Computed values

SnBi2Te4 (space group F222) by mBJ → calculated band gap 0.00 eV
FeNbSe4 (space group P2/m, no. 10), pressure: 3 GPa by r2SCAN+rVV10 → density of states within about 0.2 eV of the Fermi level 0.575 states/eV per atom, spin polarisation near the Fermi level 2.92 %, largest spin moment on one atom 1.928 μB
W3NbSe3Te5 (space group Pm, no. 6) by LDA (remark: doubtful: it includes the strain energy of another functional's geometry) → formation energy -0.27 eV/atom
K4CuCrS4 (space group I222, no. 23) by PBEsol → density of states within about 0.2 eV of the Fermi level 0.490 states/eV per atom, spin polarisation near the Fermi level 100 %, largest spin moment on one atom 2.587 μB
ordered Mg0.5Cd0.5PbO2 (space group P4mm, no. 99) by r2SCAN+rVV10 → mean electron effective mass 0.36 m_e
ZrMoN2 (space group P3m1) by r2SCAN → lattice constant a 2.986 Å, lattice constant c 17.33 Å, density 8.013 g/cm³, mean distance to the nearest neighbour 2.231 Å, shortest distance from Mo to its first shell of neighbours 2.199 Å, longest distance from Mo to its first shell of neighbours 2.209 Å
cubic strontium titanium trioxide (space group Pm-3m, no. 221), biaxial ε_∥ = +2%, (001) plane by PBEsol (remark: without LO-TO splitting) → highest zone-center phonon frequency 534 cm-1; vs observed: unstrained SrTiO3 (cubic perovskite, Pm-3m): highest zone-centre phonon 546.1 cm⁻¹ (single crystal, 300 K, FTIR reflectivity)
Zn3S2Se (space group P3m1), +3% biaxial strain in the (0001) plane by HSE06@PBE → calculated band gap 2.42 eV
NbVC (space group P3m1, no. 156) by r2SCAN → volume 12.5 Å³/atom
IrMn (space group P4/mmm, no. 123), biaxial ε_∥ = -1.2%, (001) plane by PBEsol → volume 12.5 Å³/atom; vs observed: unstrained IrMn (P4/mmm): volume 13.53 Å³/atom (diffraction)
Sn2GeSi (space group Pmm2), +0.75% biaxial strain in the (100) plane by PET-OMAD-S (machine-learned potential) → energy relative to the unstrained cell 0.828 meV/atom, mean in-plane stress, positive in tension 0.664 GPa
D022 TaAl3 (space group I4/mmm) by PBEsol (remark: doubtful: differences from other cells or methods may come from unequal k-meshes, smearings or other settings) → lowest optical phonon at the zone centre (negative if imaginary) 162.7 cm⁻¹
In (indium metal) (space group I4/mmm, no. 139) by r2SCAN (remark: doubtful: it relaxed to a cell whose proportions differ from the given one's by over 8%) → density of states within about 0.2 eV of the Fermi level 0.465 states/eV per atom, mean Fermi velocity 15.02 10⁵ m/s, elastic constant C11 33.93 GPa, elastic constant C12 48.06 GPa, elastic constant C13 38.65 GPa, elastic constant C33 45.29 GPa; vs observed: C11 44.5 GPa (single crystal, 293 K), C12 39.5 GPa (single crystal, 293 K), C13 41.5 GPa (tetragonal, single crystal), C33 44.6 GPa (tetragonal, In type)
CaSrNF (space group R3m, no. 160) by PBEsol → mean electron effective mass 0.37 m_e
Zn2STe (space group P3m1), at 0.5 GPa by Stillinger-Weber (force field) → volume 24.2 Å³/atom
ZnCd2WN4 (space group Pc, no. 7), biaxial ε_∥ = +1.5%, (001) plane by GLLB-SC → calculated band gap 2.50 eV
rock-salt NaCl (space group Fm-3m, no. 225), using the AgCl cell parameters by revPBE → bulk modulus 25 GPa; vs observed: unstrained NaCl (Fm-3m): bulk modulus 25.3 GPa (300 K, adiabatic)
YHfCoNi (space group Pmc21), +2.4% uniaxial strain along [100], other dimensions held by PBEsol → density of states within about 0.2 eV of the Fermi level 0.739 states/eV per atom, energy relative to the unstrained cell 4.514 meV/atom, uniaxial stress, positive in tension 3.721 GPa
SiGe7 (space group Amm2) by Tersoff (force field) → volume 22.3 Å³/atom
RuO4 (ruthenium tetraoxide) (space group C2/c, no. 15), pressure: 8 GPa by r2SCAN+D3(BJ) → lattice constant a 8.549 Å, lattice constant b 3.975 Å, lattice constant c 7.691 Å, density 4.695 g/cm³, mean distance to the nearest neighbour 1.684 Å, shortest distance from O to its first shell of neighbours 1.683 Å; vs observed: RuO4 (monoclinic, C2/c) at ambient pressure: density 3.29 g/cm³ (relative density)
ordered PbZr0.5Hf0.5O3 (space group Pmm2, no. 25), uniaxial [001] strain of +0.8% by PBE → calculated band gap 2.25 eV
Ba3FeN3 (space group P6_3/m, no. 176) by PBE → density of states within about 0.4 eV of the Fermi level 0.295 states/eV per atom, largest spin moment on one atom 1.349 μB
YIn5N6 (space group C2/m, no. 12) by rev-vdW-DF2 (remark: doubtful: it includes the strain energy of another functional's geometry) → formation energy -0.21 eV/atom
H4MnO2BrCl (space group Cm, no. 8), uniaxial [010] strain of +1.5% by r2SCAN (remark: doubtful) → mean electron effective mass 2.38 m_e
HfW2Ge3Si3 (space group I4mm, no. 107) by optB88-vdW → formation energy -0.07 eV/atom
CuCoNi (space group I4mm) by PBEsol → volume 10.7 Å³/atom
Cd2HgS2Se (space group P3m1, no. 156) by LDA → formation energy -0.51 eV/atom
ScZnAlO4 (space group R3m, no. 160) by PW91 → volume 11.1 Å³/atom
Ta4VCN4 (space group Cm, no. 8), uniaxial [001] strain of -3% by r2SCAN → calculated band gap 0.00 eV
ScGe2SbTe5 (space group P3m1, no. 156), biaxial ε_∥ = +1.2%, (0001) plane by GW (G₀W₀@PBE) → calculated band gap 0.55 eV
RbLaF4 (space group R-3m, no. 166), biaxial ε_∥ = +0.8%, (0001) plane by optB88-vdW → volume 19.3 Å³/atom; vs observed: unstrained RbLaF4 (Pnma): volume 16.84 Å³/atom (295 K, diffraction)
ordered Si0.5Ge0.5 (space group P6_3/mmc, no. 194) by PET-MAD-S 1.6 (machine-learned potential) → bulk modulus 84 GPa